| Crystal | Symmetry | System | experiment | Functional | Remark | Result |
|---|---|---|---|---|---|---|
| YTaAs | I4/mmm, tetragonal | +1.5% biaxial strain in the (001) plane | - | r²SCAN | - | density of states within about 0.2 eV of the Fermi energy 0.578 states/eV per atom; strain energy 7.675 meV per atom; avg. in-plane stress (+ = tension) 3.846 GPa |
| MnGe<sub>2</sub>SeTe<sub>2</sub> | P3m1, trigonal | - | - | r²SCAN50 | not the ground state; doubtful: the k-mesh, or the interpolation on it, may be too coarse | calculated energy gap 1.85 eV |
| SrPbCl<sub>4</sub> | R-3m, rhombohedral | 1 + 1 superlattice | - | HSE | - | calculated energy gap 5.35 eV |
| GaAs | - | +3.6% uniaxial strain along [111], other dimensions held | unstrained GaAs (F-43m): highest zone-centre phonon 269.1 cm⁻¹ (polycrystal, 295 K, micro-Raman) | PET-OMat-S+D3(BJ) (machine-learned potential) | without LO-TO splitting | highest optical phonon frequency at Γ 255 cm-1 |
| ordered Mg<sub>0.5</sub>Zn<sub>0.5</sub>Se | R-3m, rhombohedral | - | - | SevenNet-l3i5 (machine-learned potential) | - | softest optical mode frequency at q = 0 (negative if unstable) 41.62 cm-1 |
| NbW<sub>4</sub>Mo | C2/m, monoclinic | - | - | optB88-vdW | - | density of states within about 0.2 eV of the Fermi energy 0.416 states/eV per atom |
| Y2Sc | Cmcm | - | - | GGA-PBEsol | - | volume 28.6 Å³ per atom |
| Hf3TiRh2 | P4mm | -2.25% biaxial strain in the (001) plane | - | HSE | - | calculated energy gap 0.00 eV |
| hexagonal Pd2Ge | P-62m | +3% biaxial strain in the (0001) plane | - | r²SCAN | - | density of states within about 0.2 eV of the Fermi energy 0.238 states/eV per atom; strain energy 8.484 meV per atom; avg. in-plane stress (+ = tension) 2.220 GPa |
| FePd<sub>3</sub>Al<sub>4</sub> | P4/mmm, tetragonal | - | - | HSE | - | ΔH<sub>f</sub> -0.75 eV atom⁻¹ |
| CaHgF<sub>4</sub> | P4/nmm, tetragonal | 2 + 2 superlattice | - | r²SCAN | - | average lattice thermal conductivity at 300 K 2.768 W/mK; 300 K lattice thermal conductivity (LTC) transverse to the c axis 3.125 W/mK; c-axis κ<sub>lat</sub> at 300 K 2.053 W/mK; isotopically pure lattice thermal conductivity κ<sub>pure</sub> at 300 K, averaged over x, y and z 2.771 W/mK |
| HfPt<sub>3</sub>S<sub>3</sub>Se<sub>5</sub> | Pm, monoclinic | - | - | rVV10 | - | bulk modulus B<sub>0</sub> 41 GPa |